Simulation summary

## Y3CuZn2 (P4/mmm, no. 123)
HISS results
density of states within about 0.2 eV of the Fermi level: 0.557 states/eV per atom

## BaIrAs2 (Cmcm, no. 63)
r²SCAN results
formation energy: -0.85 eV/atom

## HfMoN2 (Pnma, no. 62), (0 1 0) surface, 6.0 Å film
rev-vdW-DF2 results
density of states within about 0.2 eV of the Fermi level: 0.446 states/eV per atom

## ScBiSe3 (P21/m, no. 11), (0 1 0) surface, 7.9 Å film
SevenNet-l3i5 (machine-learned potential) results
surface energy: 0.40 J/m2

## SrMgSc2Au4 (R-3m, no. 166), titanium-for-scandium substitution (Ti_{Sc}), 1 in 8
HSE06 results
density of states within about 0.4 eV of the Fermi level: 0.497 states/eV per atom

## Lu3InS2O4 (P1, no. 1)
r²SCAN results
formation energy: -2.76 eV/atom

## K2H2SSe (P-1, no. 2)
PBEsol results
volume: 23.6 Å³/atom

## Cs2CaCl2I2 (I4/mmm), (100) surface, 8.1 Å film
HSE06 results
ionization energy: 5.82 eV

## SrIrBN (P4/nmm, no. 129), (1 0 0) surface, 16.9 Å film
r2SCAN+SOC results
density of states within about 0.2 eV of the Fermi level: 0.391 states/eV per atom

## In3Al2GaSb6 (P31m, no. 157)
PBEsol results
formation energy: -0.07 eV/atom

## Co3Si2 (P-3m1, no. 164)
PBEsol results
volume: 11.2 Å³/atom

## Ti2GaSnGe2 (P1, no. 1)
r²SCAN results
formation energy: -0.34 eV/atom

## Ga8PAs7 (I-42m, no. 121), tin-for-gallium substitution (Sn_{Ga}) (next to 3 As and 1 P), 1 in 16
r2SCAN+SOC results
remark: doubtful
substitution energy: 1.72 eV

## ScRhCuAl (F-43m, no. 216), (1 1 0) surface, 13.1 Å film
HISS results
theoretical band gap: 0.00 eV

## Hf2TaIr (P4/mmm, no. 123), (1 1 0) surface, 6.9 Å film
r²SCAN results
remark: doubtful
density of states within about 0.2 eV of the Fermi level: 1.135 states/eV per atom

## Ta2CrS5Se (Cm, no. 8), bismuth-for-selenium substitution (Bi_{Se}), 1 in 4
PET-OMat-S (machine-learned potential) results
remark: doubtful: it includes the strain energy of another functional's geometry
substitution energy: 1.72 eV

## HfNb11 (C2/m, no. 12), neutral missing niobium atom (V_{Nb}) (site 3 of 5), 36-atom cell
HSE06 results
density of states within about 0.4 eV of the Fermi level: 1.095 states/eV per atom

## Tl2CO3 (C2/m)
HSE06 results
theoretical smallest direct gap: 4.456 eV

## Ca2Mg3Zn (P63/mmc, no. 194), (10-10) surface, 5.3 Å film
r²SCAN results
surface energy: 0.72 J/m2

## La5Pd2Au (I4/mcm, no. 140), neutral missing lanthanum atom (V_{La}) (14-fold site), 32-atom cell, from the pure elements
PBEsol results
formation energy: 1.19 eV

## Mo2SeS3 (Pm)
r2SCAN+D3(BJ) results
theoretical band gap: 0.94 eV
measured: Mo2SeS3 (alloy, P63/mmc): optical gap = 1.79 eV (1 layer, photoluminescence)

## Sr2CrTaO6 (I4/m, no. 87), neutral missing oxygen atom (V_{O}) (6-fold site), 30-atom cell
r²SCAN results
remark: not the ground state
net spin moment of the cell: 9 μB
largest spin moment on one atom: 2.782 μB

## cubic V4GaSe8, (0 0 1) surface, 5.0 Å film
r²SCAN results
remark: doubtful
electron affinity: 4.86 eV

## ScAgF4 (P21/c), (110) surface, 9.7 Å film
HSE06 results
theoretical band gap: 4.37 eV

## Y6MnAs2 (P-62m, no. 189), (10-10) surface, 13.5 Å film
PBEsol results
theoretical band gap: 0.00 eV

## Sn3PO4F3 (R3, no. 146), arsenic-for-phosphorus substitution (As_{P}), 1 in 4
r²SCAN results
lattice constant a: 11.95 Å
lattice constant c: 4.676 Å
mean distance from the doped site to its 4 nearest neighbours: 1.691 Å
change in volume per atom: 0.573 %

## hexagonal Gd2O3 (P-3m1)
r²SCAN results
largest spin moment on one atom: 6.750 μB

## RhPt3 (R-3m, no. 166), (11-20) surface, 5.5 Å film
vdW-DF-cx results
work function: 5.18 eV

## CsRbCd2P2 (P-3m1, no. 164), (11-20) surface, 4.4 Å film
r²SCAN results
theoretical band gap: 1.45 eV

## Cs2BaZn2S4 (C2/m)
optB88-vdW results
volume: 29.6 Å³/atom

## VCoGe (Pnma), (010) surface, 5.5 Å film
r2SCAN+rVV10 results
remark: doubtful
density of states within about 0.2 eV of the Fermi level: 0.626 states/eV per atom
spin polarisation near the Fermi level: -5.47 %
largest spin moment on one atom: 1.715 μB

## In6TeS3Se2 (Cm)
PET-OMAD-S+D3(BJ) (machine-learned potential) results
remark: without LO-TO splitting
highest zone-center phonon frequency: 301 cm-1